DFT results

Formula, Space group, System, experiment, Theory, Remark, Result
Hf2ZrCN2, I4/mmm, "neutral N vacancy, 30-atom supercell, elemental reference states", -, SevenNet-0 (machine-learned potential), -, ΔEf 3.59 eV
ordered In0.5Ga0.5Se, P3m1, "two-dimensional crystal, N = 4 layers", -, PBE+D3(BJ), -, E_vac − E_CBM 4.76 eV
(100) ordered Hf0.5Ti0.5O2 surface, I-4m2, 3.9 Å thick film, -, LDA, -, E_vac − E_CBM 3.78 eV
AgCu, P3m1, -, -, PBEsol, -, atomic volume 14.2 Å³/atom
ordered Si0.125Ge0.875, Amm2, "Ge-site Ga (site 4 of 5), substituted fraction x = 1/28", -, r²SCAN, -, substitution energy E_sub 0.05 eV
(010) ordered Ga0.25Al0.75As0.75Sb0.25 surface, Cm, 10.2 Å thick film, -, LDA, -, mean nearest-neighbor separation 2.450 Å; film thickness measured between the outermost atomic centers 9.009 Å; closest atom–atom distance 2.393 Å
CoPt2NiAl4, Amm2, "+1.5% biaxial strain in the (001) plane, indexed on the ordered cell", -, vdW-DF-cx, -, density of states within about 0.4 eV of the Fermi energy 0.485 states/eV per atom
ordered TaBr2.5Cl1.5, Cm, -, -, PBE+D3(BJ), -, Ta–neighbour distance averaged over the 6 closest atoms 2.501 Å
(0001) trititanium aluminide surface, P63/mmc, 4.6 Å thick film, -, PBE, -, work function φ 4.28 eV
(10-10) wurtzite cadmium sulfide surface, -, 10.7 Å thick film, bulk CdS (P63mc): band gap = 2.42 eV, r²SCAN+rVV10, -, calculated minimum direct band gap 1.843 eV
ordered Mg0.5Zn0.5SiN2, Pc, -, -, B3LYP, doubtful: it includes the strain energy of another functional's geometry, mixing energy relative to ZnSiN2 and MgSiN2 in the Pna21 structure -5.535 meV per atom
Ge7C, P3m1, -, -, LDA, -, density of states within about 0.4 eV of the Fermi energy 0.126 states/eV per atom
AlN, F-43m, "(110) surface, 13.9 Å film", -, r²SCAN, -, mean nearest-neighbor separation 1.858 Å; film thickness measured between the outermost atomic centers 12.32 Å; closest atom–atom distance 1.779 Å
ordered W0.5Mo0.5STe, P-6m2, -, -, HSE06, -, calculated energy separation between the highest filled and lowest empty states 0.092 eV
(001) rock-salt hafnium carbide surface, Fm-3m, 11.6 Å thick film, HfC (Fm-3m): work function = 3.4 eV, r²SCAN, -, work function φ 4.17 eV
(11-20) WC-type niobium nitride surface, -, 7.4 Å thick film, NbN (phase not stated): work function = 3.92 eV, revPBE, -, work function φ 3.51 eV
rubidium sulfide, -, "(111) surface slab, approx. thickness 9 Å, Cs instead of the outermost Rb", -, WC, -, ionization energy 2.15 eV
ordered Ga0.5Al0.5P, P-4m2, "neutral Al vacancy, 32-atom supercell, elemental reference states", -, revPBE, doubtful: it includes the strain energy of another functional's geometry, ΔEf 4.69 eV
C15 TiCo2, Fd-3m, "neutral Ti-on-Co antisite, 24-atom cell, Co-rich", -, r²SCAN, doubtful: it includes the strain energy of another functional's geometry, ΔEf 0.58 eV
Sc2GaN3, Cmc21, -, -, SevenNet-l3i5 (machine-learned potential), doubtful, E_form -1.28 eV per atom
(010) ordered TaAs0.5P0.5 surface, Imm2, 6.8 Å thick film, -, PET-OMat-S (machine-learned potential), -, γ_surf 2.39 J/m^2
(010) Ge2BiSbTe5 surface, Cm, 6.1 Å thick film, -, PBEsol, -, γ_surf 0.17 J/m^2
TaVP2, Imm2, -, -, PBEsol, -, E_form -0.95 eV per atom
(11-20) ordered InP0.5Sb0.5 surface, R3m, 8.8 Å thick film, -, PBE, -, E_vac − E_CBM 3.89 eV
fcc calcium, Fm-3m, -, "volume = 43.93 Å³/atom (298 K, diffraction)", SevenNet-0 (machine-learned potential), -, atomic volume 42.2 Å³/atom
Al3Sc4N7, C2/m, -, -, PET-OMAD-S (machine-learned potential), -, atomic volume 10.0 Å³/atom
SnGeO4, I41/a, "(001) surface, 5.4 Å film", -, PBE, -, E_vac − E_CBM 6.18 eV
(10-10) 4H-zinc selenide surface, -, 3.4 Å thick film, "ZnSe (F-43m): surface energy = 0.6 J/m² ((110) face, fracture energy, fracture experiments)", PET-OMat-S (machine-learned potential), -, γ_surf 0.23 J/m^2
ZrSnSe4, -, sheet, -, LDA, -, work function φ 5.98 eV
Ba5SrPbSnO2, P4/mmm, -, -, PBE, doubtful: it includes the strain energy of another functional's geometry, E_form -1.36 eV per atom
ordered HfTi0.5Zr1.5N2, Cm, -, -, PBEsol, -, E_form -1.55 eV per atom
AuCuAl2, P21/m, "(100) surface, 12.4 Å film", -, PET-MAD-S 1.6 (machine-learned potential), -, γ_surf 1.25 J/m^2